Calculated properties

Within PET-OMat-S (machine-learned potential), MnP-type FeP in Pnma (-1% biaxial strain in the (010) plane) is found to have a volume per atom of 11.2 Å^3/atom. Experiment gives unstrained FeP (Pnma) a volume of 11.80 Å³/atom (diffraction). Within vdW-DF-cx, tetragonal GeZrO₄ in P4̄m2, No. 115 is found to have a volume per atom of 10.8 Å^3/atom. Experimentally, GeZrO4 (I41/a) has a volume of 10.41 Å³/atom (diffraction). Within DFT (PBEsol), Zn4S3Te in Cm (-3% biaxial strain in the (001) plane) is found to have a volume per atom of 20.6 Å^3/atom. Within r2SCAN meta-GGA, C15 Bi₂K ((001)-plane biaxial strain: +2.4%) (remark: doubtful: the k-mesh, or the interpolation on it, may be too coarse) is found to have a volume per atom of 36.5 Å^3/atom. Within GFN1-xTB (tight binding), Pb3SnSeTe3 in P4/mmm (-0.5% uniaxial strain along [110]) is found to have a volume per atom of 27.7 Å^3/atom. Within DFT (PBE), Sc2AlIn3N6 in P1 (+0.75% biaxial strain in the (010) plane) is found to have a volume per atom of 14.7 Å^3/atom. rhombohedral AlAuSTe in R3m, No. 160 was studied in DFT (PBE), where its volume per atom equals 27.1 Å^3/atom. Within vdW-DF-C09, LaIr5 in P6/mmm is found to have a volume per atom of 17.5 Å^3/atom. Experimentally, it has a volume of 17.68 Å³/atom (diffraction).